Computed values

Compound	Space group	Case	experiment	Functional	Calculated min. direct gap [eV]
gamma-silicon nitride	Fd-3m	single point on the r2SCAN geometry	band gap = 4.8 eV (c (cubic))	LC-ωPBE	10.19
olivine-type cadmium orthogermanate	-	-	-	B3LYP	3.01
vacancy-ordered double perovskite cesium tellurium iodide	-	after r2SCAN+rVV10 structural relaxation	-	LC-ωPBE	5.86
cubic nickel disulfide	-	-	-	r2SCAN-L	0.59
B2 thallium bromide	-	after r2SCAN+rVV10 structural relaxation	smallest direct gap = 3.05 eV (optical)	LC-ωPBE	6.65
rock-salt CaTe	Fm-3m	on the r2SCAN+rVV10 structure	-	HSE06	3.51
monoclinic InRbS2	C2/c	after r2SCAN+rVV10 structural relaxation	-	CAM-B3LYP	5.95
trigonal Bi2O6Sr	P-31m	single point on the r2SCAN geometry	-	B3LYP	3.17
monoclinic O12Rb2Se4Zn3	P2_1/c	single point on the r2SCAN geometry	-	LC-ωPBE	11.13
orthorhombic Ba3Gd2P4S16	Pbcn	single point on the r2SCAN geometry	-	r2SCAN0	4.37
antifluorite lithium sulfide	Fm-3m	-	-	r2SCAN+D3	5.13
δ-Y2S3	P21/m	-	band gap = 2.58 eV (monoclinic)	vdW-DF2	1.70
2D layered perovskite cesium antimony iodide	-	after r2SCAN+rVV10 structural relaxation	-	HSE06 with spin-orbit coupling	1.71
phenacite-type germanium nitride	-	-	-	PBEsol	2.09
orthorhombic lithium metasilicate	Cmc2_1	single point on the r2SCAN geometry	-	HISS	8.58
tetragonal vanadyl molybdate	P4/n	-	optical gap = 0.9 eV (direct allowed extrapolation, lower of two edges, photoacoustic spectroscopy)	r2SCAN	1.29
cubic As2Br3Cd4	Pa-3	after r2SCAN+rVV10 structural relaxation	-	LC-ωPBE	6.42
defect chalcopyrite mercury indium selenide	-	after r2SCAN+rVV10 structural relaxation	band gap = 1.45 eV	CAM-B3LYP	3.76
orthorhombic SrPbO3	Pnma	on the r2SCAN structure	band gap = 1.76 eV (optical)	an optimally tuned hybrid with spin-orbit coupling	1.64
antifluorite K2O	Fm-3m	-	-	optB88-vdW	2.34
orthorhombic perovskite barium zirconium sulfide	-	after r2SCAN+rVV10 structural relaxation	band gap = 1.88 eV (powder, diffuse reflectance)	r2SCANh	1.87
inverse spinel cobalt gallate	Imma	-	-	r2SCANh	2.11
tetragonal copper indium telluride	I-42d	-	band gap = 1.0 eV	r2SCAN0	1.95
triclinic In2O16Rb2Te6	P-1	single point on the r2SCAN geometry	-	G0W0 from r2SCAN, plus r2SCAN's shift by spin-orbit coupling	5.20
monoclinic GeK4P4S12	C2/c	after r2SCAN+rVV10 structural relaxation	-	DD-RSH-CAM with spin-orbit coupling	4.26
orthorhombic Bi6Cu3IS10	Pnma	single point on the r2SCAN geometry	-	LC-ωPBE	5.60
Na3WO4Cl	P4/nmm	-	-	PBE0	7.03
monoclinic Cu2GeS3	Cc	on the r2SCAN structure	band gap = 1.59 eV (exciton photoluminescence)	HSE06 with spin-orbit coupling	1.19
CaFeSi2O6	C2/c	-	-	HSEsol	3.49
In2Te3	Imm2	on the r2SCAN+rVV10 structure	In2Te3 (F-43m): smallest direct gap = 1.14 eV (298 K)	G0W0 from r2SCAN, plus r2SCAN's shift by spin-orbit coupling	1.09
tetragonal bismuth oxychloride	-	after r2SCAN+rVV10 structural relaxation	smallest direct gap = 3.5 eV (298 K, optical absorption)	CAM-B3LYP	6.97
tetragonal Cl3CsIn	I4/m	-	optical gap = 2.9 eV (charge-ordered distorted double perovskite, 300 K, optical absorbance in diamond anvil cell)	HSE06	3.11